We ran MACE-MPA-0 (machine-learned potential) on CuUKTe3 (Cmcm, orthorhombic) and found that its bulk modulus K is 22 GPa. When zirconium orthogermanate (ZrGeO4) (I4_1/amd, tetragonal) is calculated with DFT-PBEsol, the bulk modulus K is 205 GPa. When ZrGeO4 (I41/a) is measured, the bulk modulus is 238 GPa (high-pressure angle-dispersive powder X-ray diffraction). We ran DFT-PBEsol on MnRuIrMgC (Pmmm, orthorhombic) (remark: not the ground state) and found that its bulk modulus K is 202 GPa. We ran DFT-r2SCAN on NbPd2Au (R-3m) and found that its bulk modulus K is 169 GPa. We ran AM05 on tantalum monoboride (TaB) (Fm-3m, cubic) (constrained to the TaC lattice) and found that its bulk modulus K is 369 GPa. In the lab, unstrained TaB (Cmcm) shows a bulk modulus of 302 GPa (compression measurement). When NiCa2Ge2 (C2/m, monoclinic) is calculated with MACE-MPA-0 (machine-learned potential), the bulk modulus K is 54 GPa. We ran PET-MAD-S 1.6 (machine-learned potential) on Zn3NbAu4 (P4/mmm) and found that its bulk modulus K is 124 GPa. We ran MACE-MPA-0 (machine-learned potential) on PbCsSb (P6_3mc, hexagonal) and found that its bulk modulus K is 18 GPa. We ran MACE-MPA-0 (machine-learned potential) on AlIrCoTi (P4_222, tetragonal) (constrained to the TiCoNiAl lattice) and found that its bulk modulus K is 291 GPa. We ran MACE-MPA-0 (machine-learned potential) on HgCu2SiSe4 (I-42m, tetragonal) and found that its bulk modulus K is 57 GPa. When Ti2LaBaN5 (P4/mmm, tetragonal) is calculated with DFT-r2SCAN, the bulk modulus K is 157 GPa. We ran PET-OMat-S (machine-learned potential) on Zn2TlRbP2 (P-3m1, trigonal) and found that its bulk modulus K is 36 GPa. We ran MACE-MPA-0 (machine-learned potential) on SnZr2La (Cmcm, orthorhombic) and found that its bulk modulus K is 63 GPa. When BaFeRhO6 (P312) is calculated with MACE-MPA-0 (machine-learned potential), the bulk modulus K is 67 GPa. We ran MACE-MPA-0 (machine-learned potential) on TiBi2AlO6 (R3) and found that its bulk modulus K is 114 GPa. When Co2FeAl4 (I4mm) is calculated with DFT-PBEsol, the bulk modulus K is 126 GPa. We ran rev-vdW-DF2 on chromium(IV) oxide (CrO2) (R3m, rhombohedral) (constrained to the MoO2 lattice) (remark: doubtful: the result may have an error that comes from the set-up or the analysis) and found that its bulk modulus K is 37 GPa. Experimentally, CrO2 (P42/mnm) has a bulk modulus of 235 GPa (powder, high-pressure X-ray diffraction). We ran DFT-PBEsol on Cu7Ag2 (Immm, orthorhombic) and found that its bulk modulus K is 149 GPa. We ran DFT-r2SCAN on WScO4 (Cmmm, orthorhombic) and found that its bulk modulus K is 221 GPa. We ran PET-OMAD-S (machine-learned potential) on CdAuSc (P4/mmm, tetragonal) and found that its bulk modulus K is 94 GPa. When SnGe9Si2 (P-4m2, tetragonal) is calculated with PET-OMAD-S (machine-learned potential), the bulk modulus K is 65 GPa. When LiScNiSi (F-43m) is calculated with DFT (LDA), the bulk modulus K is 130 GPa. When Mn2RuInN (P4/mmm) is calculated with SevenNet-l3i5 (machine-learned potential), the bulk modulus K is 260 GPa. We ran DFT-PBEsol on AlRh7 (Fm-3m, cubic) and found that its bulk modulus K is 274 GPa.